crystal & space group & system & functional & calculated energy gap [eV] & experiment \\
\hline
WCu & Pmmn, #59 & - & DFT-r2SCAN & 0.00 & - \\
Na2HgBr2I2 & P1 & on the lattice of Ag2HgBr2I2 & DFT-r2SCAN & 2.51 & - \\
Co2PdNi2 & C2/m & - & DFT-HSE06 & 0.00 & - \\
In$_{5}$N$_{2}$PSbAs & Cm, #8 & - & HSE03 & 0.00 & - \\
ordered In$_{0.25}$Ga$_{0.75}$P & R3m, #160 & - & DFT-r2SCAN & 1.45 & - \\
Cd$_{3}$Hg$_{3}$Se$_{2}$Te$_{4}$ & Cm, #8 & +1.2% [010] uniaxial strain & DFT-HSE06 & 0.65 & - \\
AlIn3P2AsSb & P1 & +2% uniaxial strain along [010] & DFT (LDA) & 0.25 & - \\
NaLiAg2Sr2S4 & Cm & - & DFT-HSE06 & 2.59 & - \\
Ba$_{4}$AsCl$_{5}$ & Immm, #71 & - & DFT-PBEsol & 1.47 & - \\
Sr$_{4}$BiTe$_{2}$Br & I4/mmm, #139 & - & DFT-PBEsol & 0.86 & - \\
HfSn$_{2}$Se$_{6}$ & C2/m, #12 & - & optB88-vdW & 0.00 & - \\
Y2C3N6 & C2/m & -4.5% biaxial strain in the (001) plane, other dimensions held & v2-sregTM & 2.30 & - \\
t-LaNbO$_{4}$ & - & +1.5% [001] uniaxial strain & evGW0@PBEsol & 6.63 & unstrained LaNbO4 (monoclinic fergusonite, C2/c): band gap 4.35 eV (powder, UV-vis diffuse reflectance) \\
LiSrAs & P-6m2, #187 & - & GW (G0W0@PBEsol) & 1.17 & - \\
InO & I4/mmm & - & r2SCANh & 1.64 & - \\
ZrCl$_{3}$Br & Pmn2$_{1}$, #31 & keeping the SnCl$_{3}$Br lattice & TASK & 4.91 & - \\